Calculated properties

Ga2Sc6C (space group No. 225); PBEsol (remark: doubtful: the average over energy may be far from the value at the Fermi level itself, and can even change the other way); density of electronic states g(E) within roughly 0.2 eV on either side of the Fermi level: 0.776 states/eV per atom
Fe8WMo (space group No. 65); LDA (VWN); magnetic moment per atom: 1.70 Bohr magnetons per atom
Sn2Rh (space group No. 225), +2% biaxial strain in the (001) plane; WC; average volume per atom: 21.6 A^3/atom [lab value: unstrained Sn2Rh (I4/mcm): volume 19.37 Å³/atom (diffraction)]
Zn3AsBrCl2 (space group No. 6); PBEsol; E_form: -0.74 eV/atom
Mo2TiZrS8 (space group No. 8); r2SCAN+D3(BJ); average volume per atom: 19.0 A^3/atom
Ca5SrS6 (space group No. 12); HSE12+SOC; calculated Eg: 3.73 eV
Ti4Te3Se (space group C2); PBEsol; wavenumber of the lowest-lying optical phonon at the Brillouin zone centre (negative if imaginary): 102.5 cm-1
CrIrTe (space group Cmcm); r2SCAN+D3(BJ); calculated Eg: 0.00 eV
Mo2TaN (space group No. 12); r2SCAN; average volume per atom: 13.5 A^3/atom
Pb2Mg2SSe3 (space group No. 156), on the lattice of Mg2Cd2SSe3; HSE06; calculated lowest direct band-gap energy E_dir: 2.130 eV
Al4O4I3Br (space group No. 8); r2SCAN+D3(BJ); orientationally averaged effective hole mass (harmonic average): 0.450 m_e
Ti2PbCaO6 (space group No. 25); N12 (remark: doubtful); orientationally averaged effective hole mass (harmonic average): 1.460 m_e
BaSrIrGa (space group R3m); PET-MAD-S 1.6 (machine-learned potential); average volume per atom: 34.6 A^3/atom
Al2Ga2PAs3 (space group No. 38), on the lattice of Ga2Al2PSb3; HSE06; calculated Eg: 0.76 eV
Zn2HgCd3Te6 (space group No. 8), +3% biaxial strain in the (100) plane; Stillinger-Weber (force field) (remark: without LO-TO splitting); highest phonon wavenumber at q = 0 (without LO–TO splitting): 255 cm-1
TaAu (space group Cmme), at 20 GPa; PBEsol; density of electronic states g(E) within roughly 0.2 eV on either side of the Fermi level: 0.647 states/eV per atom; average Fermi velocity: 5.160 10⁵ m/s